Simulation summary

With GGA-PBEsol, we obtain for Pb$_{2}$Y$_{2}$ZnW$_{2}$O$_{12}$ (#148) a volume of 12.5 Å³ per atom.

With rev-vdW-DF2, we obtain for TiSnZrS$_{6}$ (#163) (at the lattice parameters of TiSnPtS$_{6}$) a calculated band gap of 0.21 eV.

With GGA-PBEsol, we obtain for Cr$_{4}$Mo$_{3}$ (#12) ((001) plane strained biaxially by +2.25%) a density of states within about 0.2 eV of the Fermi level of 0.788 states/eV per atom, an energy relative to the unstrained cell of 17.89 meV/atom and a mean in-plane stress, positive in tension of 9.794 GPa.

With AM05, we obtain for Li$_{2}$GaMnSe$_{4}$ (#10) (spin polarisation off) (remark: doubtful: it includes the strain energy of another functional's geometry) an energy relative to the ferromagnetic start of 888.6 meV per Mn atom.

With PET-OMAD-S (machine-learned potential), we obtain for NbHfPt2Te8 (C2/m) (remark: doubtful: it includes the strain energy of another functional's geometry) a formation energy of -0.46 eV per atom.

Calculations on RuZn (#221) with r²SCAN (remark: doubtful) yield a net magnetic moment of 0.58 μB per atom.

Calculations on Ba2LaTaO6 (P21/c) (+2.4% biaxial strain in the (010) plane) with GGA-PBEsol yield an energy relative to the unstrained cell of 11.51 meV/atom and a mean in-plane stress, positive in tension of 4.838 GPa.

Calculations on ordered GaSe$_{0.25}$S$_{0.75}$ (#6) with HSE06+D3 yield an energy relative to the Cm order of -0.096 meV/atom.

Measurements on unstrained CuAlO2 (P63/mmc) find a volume of 9.99 Å³/atom (diffraction). With SevenNet-0 (machine-learned potential), we obtain for 2H delafossite CuAlO$_{2}$ ((10$\bar{1}$0) plane strained biaxially by +1%) a volume of 10.4 Å³ per atom.

Calculations on RbTlAg$_{2}$Te$_{2}$ (#58) (75% unlike-species pairs, P2/m ordering) with HSE (remark: doubtful: a label or description may not fit the structure that was computed) yield an energy relative to the P-3m1 order with 25% unlike pairs of 8.040 meV/atom.

Calculations on Cu$_{3}$InSn$_{3}$Bi (#25) (P = 3 GPa) with r²SCAN yield a lattice constant a of 4.388 Å, a lattice constant b of 8.148 Å, a lattice constant c of 4.861 Å, a density of 8.318 g/cm³, a mean distance to the nearest neighbour of 2.654 Å and a shortest distance from Cu to its first shell of neighbours of 2.516 Å.

Calculations on Ba$_{4}$CuAuAs$_{2}$ (#123) with DFT-LDA (remark: doubtful: it includes the strain energy of another functional's geometry) yield a formation energy of -0.79 eV per atom.